Simulation summary

HSE12s gives a neutral O-site vacancy (next to 1 Se) in CaH4SeO6 (C2/c, #15) (cell size N_atoms = 24) a calculated max. energy gap near E_F of 5.828 eV and a calculated gap between the highest occupied and lowest unoccupied levels of 5.828 eV.
DFT-HSE06 gives NaCuCdS2 (P3m1, #156) a calculated max. energy gap near E_F of 1.227 eV and a calculated gap between the highest occupied and lowest unoccupied levels of 1.227 eV.
Measurements on SnS2 (P-3m1) find a band gap of 2.2 eV (2H, indirect). evGW0@r2SCAN gives 2H-SnS2 (P-3m1) a calculated max. energy gap near E_F of 2.447 eV and a calculated gap between the highest occupied and lowest unoccupied levels of 2.447 eV.
AM05 predicts that BiInO3 (R3c) has a calculated max. energy gap near E_F of 3.148 eV and a calculated gap between the highest occupied and lowest unoccupied levels of 3.148 eV.
DFT-HSE06 predicts that a P-for-C substitution in Al2CS (P-4m2, #115) (1 out of 8) has a calculated max. energy gap near E_F of 1.239 eV and a calculated gap between the highest occupied and lowest unoccupied levels of 0.000 eV.
DFT-HSE06 predicts that a neutral O vacancy (next to 2 Sb and 1 Sc) in ScSbO4 (P21/c) (24-atom cell) has a calculated max. energy gap near E_F of 2.598 eV and a calculated gap between the highest occupied and lowest unoccupied levels of 2.598 eV.
HISS gives neutral antisite Ca on the Sr sublattice in SrCaZn2As3 (P-1, #2) (cell size N_atoms = 28) a calculated max. energy gap near E_F of 1.112 eV and a calculated gap between the highest occupied and lowest unoccupied levels of 1.112 eV.
DFT-HSE06 gives a Ga-for-Pb substitution in CsAgPbF6 (P312, #149) (25% Ga-doped) (remark: doubtful: the cell isn't fully relaxed) a calculated max. energy gap near E_F of 2.151 eV, a calculated gap between the highest occupied and lowest unoccupied levels of 1.818 eV, a cell spin magnetic moment of 1 μ_B and a maximum site-projected spin moment of 0.638 μ_B.
As measured, undoped LaGaO3 (orthorhombic perovskite, Pnma) has a band gap of 4.4 eV. DFT-HSE06 gives Ti substituting for Ga in rhombohedral LaGaO3 (R-3c) (25% Ti) a calculated max. energy gap near E_F of 3.193 eV, a calculated gap between the highest occupied and lowest unoccupied levels of 2.588 eV, a cell spin magnetic moment of 1 μ_B and a maximum site-projected spin moment of 0.724 μ_B.
In the lab, CuAlTe2 (I-42d) shows a band gap of 2.06 eV. DFT-HSE06 gives CuAlTe2 (I-42d, #122) a calculated max. energy gap near E_F of 2.183 eV and a calculated gap between the highest occupied and lowest unoccupied levels of 2.183 eV.
DFT-r2SCAN predicts that GaAl2PSb2 (P1, #1) has a calculated max. energy gap near E_F of 0.466 eV and a calculated gap between the highest occupied and lowest unoccupied levels of 0.466 eV.
HISS predicts that a Se-for-O substitution (site 3 of 4) in Ba4Ti3O10 (Fmm2, #42) (1 out of 20) has a calculated max. energy gap near E_F of 3.249 eV and a calculated gap between the highest occupied and lowest unoccupied levels of 3.249 eV.